ordered BeCd0.5Zn1.5Te3 [P3m1], under +1.5% shear between [1-100] and [11-20] / DFT (PBEsol) / computed direct band gap: 1.268 eV
Al2GaP3 [I-4m2] / DD-r²SCANH / computed direct band gap: 2.738 eV
Ga4As3Bi [P-43m] / r²SCANh / computed direct band gap: 0.314 eV
Rb3WO3F3 [R3] / r2SCAN meta-GGA / computed direct band gap: 5.024 eV
CdSiP2 [I-42d], +2% biaxial strain in the (100) plane, other dimensions held / r²SCAN0 / computed direct band gap: 2.924 eV [measured: unstrained CdSiP2 (chalcopyrite, I-42d): smallest direct gap 2.71 eV (90 K, thermoreflectance)]
AlGa2Sb3 [C2221] / DD-RSH-CAM / computed direct band gap: 1.092 eV
InGa2BAs4 [R3m], -2.4% biaxial strain in the (0001) plane / r²SCAN+D3(BJ)+SOC (remark: doubtful: the gap is so narrow that the bands may be crossed or inverted) / computed direct band gap: 0.083 eV
CoAlLi2O4 [P2/m] / HSE06 hybrid DFT / computed direct band gap: 4.434 eV
InBiO3 [R3c] / HSE06 hybrid DFT / computed direct band gap: 4.415 eV
Mg2SrP2O8 [R-3] / B3LYP / computed direct band gap: 7.806 eV
ordered Hf0.5Ti0.5SiO4 [C222], uniaxially strained by -1.5% along [010] / HSE06 hybrid DFT / computed direct band gap: 4.049 eV
Al2GaYN4 [Pmm2] / BLYP / computed direct band gap: 2.698 eV
TiSiO4 [F-43m], +3% biaxial strain in the (001) plane / DFT-LDA / computed direct band gap: 3.872 eV
In2GaAsP2 [Imm2] / DFT-LDA / computed direct band gap: 0.532 eV
ordered Hf0.5Zr0.5GeO4 [I-4m2], (100) biaxial strain, ε = +0.8% / HSE06 hybrid DFT / computed direct band gap: 6.182 eV
Sn2Pb3S4Se [R3m], (0001) biaxial strain, ε = -0.8% / LAK / computed direct band gap: 0.475 eV
AlTlHgSeTe3 [P1] / HSE06 hybrid DFT / computed direct band gap: 1.178 eV
BiAgSBr2 [Cmcm], at the lattice parameters of AgBiSCl2 / r2SCAN meta-GGA / computed direct band gap: 0.882 eV
HfPtS4 [P-3m1] / rev-vdW-DF2 / computed direct band gap: 1.216 eV
NaLaSnO4 [P4/nmm] / GW (G0W0 from r²SCAN) / computed direct band gap: 4.394 eV
CsKBrI [R3m], +1% uniaxial strain along [0001] / DD-r²SCANH / computed direct band gap: 6.524 eV
ordered Cd0.25Mg0.75O [P-4m2] / HSE06 hybrid DFT / computed direct band gap: 3.241 eV
tetragonal BaO2 [I4/mmm], +2.4% shear strain between [001] and [110] / HSE06 hybrid DFT / computed direct band gap: 3.850 eV
zinc-blende BP [F-43m], -2% uniaxial strain along [110] / r2SCAN meta-GGA / computed direct band gap: 3.313 eV [measured: BP (F-43m): smallest direct gap 4.25 eV (film, photo- and electroreflectance)]